Simulation summary

Au2Cu3InSn6 [P-3m1], neutral Cu vacancy (next to 2 Au and 6 Sn), 36-atom cell, from the pure elements / PBEsol / E$_f$: 0.19 eV
tetragonal LaIrCoSi$_2$ [I$\bar{4}$m2], Zn$_{\mathrm{Co}}$, 1/5 substitution / HSEsol / DOS near E$_F$ (about ±0.4 eV): 0.294 states/eV per atom
monoclinic Sb$_2$AsSe$_2$ [C2/m], Bi$_{\mathrm{Sb}}$ (3-fold site), 1/12 substitution / r²SCAN+D3(BJ) / a-axis lattice constant: 11.12 angstrom / unit-cell parameter b: 4.043 angstrom / lattice constant c: 12.91 angstrom / average bond length at the dopant site (3 nearest neighbors): 2.783 angstrom / relative change in mean atomic volume: 0.217 %
CoNi3Si4 [R3], neutral Si-on-Ni antisite, 32-atom cell / HSE06 / DOS near E$_F$ (about ±0.4 eV): 0.265 states/eV per atom
monoclinic K$_3$TaNb$_2$O$_9$ [Pm] / r2SCAN / a-axis lattice constant: 4.028 angstrom / unit-cell parameter b: 3.976 angstrom / lattice constant c: 12.09 angstrom
rhombohedral CdZnSSe [R3m] / r²SCAN+D3(BJ) / calculated maximum gap around the Fermi energy: 1.018 eV / calculated energy of the lowest unoccupied state relative to the highest occupied state: 1.018 eV; vs expt.: Cd0.5Zn0.5S0.5Se0.5 (wurtzite, P63mc): band gap 2.45 eV (film, 300 K, optical transmission)
(010)-oriented orthorhombic YbPd$_2$Si surface [Pnma], d$_{slab}$ = 6.9 Å / HSE06 / DOS near E$_F$ (about ±0.2 eV): 0.554 states/eV per atom
orthorhombic potassium hydrosulfide [Cmcm], P$_{\mathrm{S}}$, 1/8 substitution / LDA / calculated maximum gap around the Fermi energy: 1.957 eV / calculated energy of the lowest unoccupied state relative to the highest occupied state: 0.000 eV